With HSE06, we obtain for Be₄PO₂N₃ in Cmc2₁, no. 36 a theoretical lowest direct bandgap of 7.37 eV.

With HSE06, we obtain for NaAlS₂ (sodium aluminum sulfide) in R-3m, no. 166 a theoretical lowest direct bandgap of 4.11 eV.

With PBE, we obtain for CdNi₃O₆ (cadmium nickel oxide) in R3, no. 146 a theoretical lowest direct bandgap of 0.42 eV.

Calculations on NH₄P in P2₁/c, no. 14 with r2SCAN+D4 yield a theoretical lowest direct bandgap of 3.58 eV.

Calculations on thortveitite-type Mn₂As₂O₇ with r2SCAN yield a theoretical lowest direct bandgap of 1.72 eV.

With HSE06, we obtain for BiSb₂Se₂ in C2/m, no. 12 a theoretical lowest direct bandgap of 0.50 eV.

With HSE06, we obtain for AuCsClF₂ in I4/mmm, no. 139 a theoretical lowest direct bandgap of 2.71 eV.

With PBE, we obtain for β-Lu₂Si₂O₇ a theoretical lowest direct bandgap of 4.68 eV. Measurements on it find an optical gap of 7.15 eV (10 K, exciton peak in synchrotron VUV luminescence excitation).